DFT results

Q: What does DFT (r2SCAN) give for Ge2Ni3Si (space group P21/c)?
A: The bulk modulus B0 is 158 GPa.

Task: estimate the hybrid DFT (HSE06) result for Zr4Ti2TaMoSe16 (space group C2/m).
Answer: computed VBM–CBM gap 0.40 eV

Task: estimate the DFT (r2SCAN) result for gadolinium tantalate (GdTaO4) (space group C2/c).
Answer: formation energy from the elements -3.52 eV/atom

Task: estimate the DFT (r2SCAN) result for rock-salt neptunium nitride.
Answer: ρ_calc 13.63 g/cm3 and atomization energy per atom 6.13 eV/atom
Experimentally, it has a density of 14.1 g/cm³ (NaCl type).

Q: What does r2SCAN+rVV10 give for AgBe5Cu9Si5Te20 (space group I-4)?
A: The formation energy from the elements is -0.19 eV/atom.

Q: What does r2SCAN+rVV10 give for the Ba2BeSb2(100) surface (space group Ibam)?
A: The ionization potential (IP) is 2.80 eV.

Q: What does r2SCAN+rVV10 give for Mo2S4Se3 (space group C2)?
A: The formation energy from the elements is -0.63 eV/atom.

Task: estimate the r2SCAN+rVV10 result for AsCa3CuSe2 (space group P63/mmc).
Answer: ρ_calc 4.28 g/cm3, decomposition energy ΔEd (compound minus competing phases) 4 meV/atom and atomization energy per atom 4.49 eV/atom

Task: estimate the r2SCANh result for Al7BO28TiV7 (space group P1) (remark: the magnetic order is undecided).
Answer: maximum atomic magnetic moment μ_max 1.39 μB, volume magnetization μ0M 0.17 T and energy gain of the FM state over the most stable alternative spin configuration 0.0 meV per magnetic atom

Task: estimate the an estimate of Ce³⁺'s light (PBEsol ΔSCF and a learned potential's force constants, scaled to measurement) result for Ca2F4LiLu2NaO8Si2 (space group Fdd2).
Answer: estimated photon energy of 5d → 4f emission from trivalent cerium 2.70 eV

Q: What does r2SCAN+rVV10 give for Ag2BeSe4Sn (space group I-4)?
A: The formation energy from the elements is -0.43 eV/atom.

Q: What does DFT (r2SCAN) give for BiGa2AsO6 (space group R3)?
A: The shear elastic modulus is 25 GPa and the Young's modulus is 62 GPa.

Task: estimate the DFT (r2SCAN) result for BaP2Ti (space group P4/nmm).
Answer: ρ_calc 4.00 g/cm3, decomposition energy ΔEd (compound minus competing phases) 23 meV/atom, atomization energy per atom 4.63 eV/atom and DOS at EF 0.07 per eV per atom

Q: What does DFT (r2SCAN) give for the GaInSc6(110) surface (space group Fm-3m)?
A: The E_vac − EF is 2.74 eV.

Task: estimate the DFT (r2SCAN) result for cobalt monoboride (CoB) (space group Cmcm).
Answer: atomic volume 7.6 A^3/atom
In experiments on CoB (Pnma), the volume is 7.86 Å³/atom (diffraction).

Task: estimate the r2SCAN+rVV10 result for AgSe32Te6W19 (space group R3).
Answer: shear elastic modulus 23 GPa and Young's modulus 55 GPa

Q: What does r2SCAN+rVV10 give for O5PSb (space group P4/n)?
A: The net spin moment is 0.00 Bohr magnetons per atom.

Task: estimate the DFT (r2SCAN) result for Hf2N3Rb (space group P-3m1).
Answer: atomic volume 14.4 A^3/atom

Task: estimate the DFT (r2SCAN) result for Be3H9La (space group P1).
Answer: shear elastic modulus 22 GPa and Young's modulus 55 GPa

Q: What does r2SCAN+U give for monoclinic TiO (space group C2/m)?
A: The formation energy from the elements is -2.60 eV/atom.
In the lab, it shows a formation enthalpy of -542.7 kJ/mol (monoclinic, 298 K).

Task: estimate the r2SCAN+rVV10 result for As7HgNaO18 (space group R3m).
Answer: ρ_calc 5.64 g/cm3, decomposition energy ΔEd (compound minus competing phases) -2 meV/atom and atomization energy per atom 4.09 eV/atom

Q: What does HSE06+D3 give for wurtzite zinc sulfide (space group P63mc)?
A: The atomic volume is 19.2 A^3/atom.
In experiments on it, the volume is 19.81 Å³/atom (diffraction).

Task: estimate the DFT (r2SCAN) result for AgScInO3(OH) (space group P21/m).
Answer: bulk modulus B0 110 GPa

Task: estimate the DFT (r2SCAN) result for the (010) surface of Ti2Pd2Pt (space group Cmcm).
Answer: E_vac − EF 4.42 eV

Q: What does DFT (r2SCAN) give for the AlGa2Sc(221) surface (space group P4/mmm)?
A: The E_vac − EF is 4.02 eV.

Task: estimate the DD-r2SCANH with spin-orbit coupling result for Be3Te4Zn (space group P3m1).
Answer: computed VBM–CBM gap 2.60 eV

Q: What does r2SCAN+U+rVV10 give for MnMoO4 (space group R-3)?
A: The atomic volume is 14.2 A^3/atom.
As measured, MnMoO4 (C2/m) has a volume of 14.23 Å³/atom (diffraction).

Q: What does DFT (PBEsol) give for MgSiTe3 (space group P-1)?
A: The bulk modulus B0 is 32 GPa.

Task: estimate the DFT (r2SCAN) result for beta-ClHOZn.
Answer: bulk modulus B0 44 GPa

Q: What does DFT (r2SCAN) give for Co3HNb4NiSn4 (space group Cm) (no spin)?
A: The atomic volume is 16.4 A^3/atom.

Task: estimate the r2SCAN+rVV10 result for Sb7Te (space group P3m1).
Answer: ρ_calc 6.66 g/cm3, decomposition energy ΔEd (compound minus competing phases) 97 meV/atom, atomization energy per atom 2.69 eV/atom and DOS at EF 0.59 per eV per atom

Q: What does DFT (r2SCAN) give for Ge9Pt17 (space group Cm)?
A: The net spin moment is 0.00 Bohr magnetons per atom.